Simulation summary

As measured, unstrained TiO2 (P42/mnm) has a volume of 10.41 Å³/atom (diffraction). With GFN1-xTB (tight binding), we obtain for TiO2 (space group Fd-3m) (+1.2% biaxial strain in the (001) plane) a volume of 21.3 Å³ per atom.

With DFT (LDA), we obtain for rhombohedral ScInO₃ (space group R32, #155) a volume of 11.9 Å³ per atom.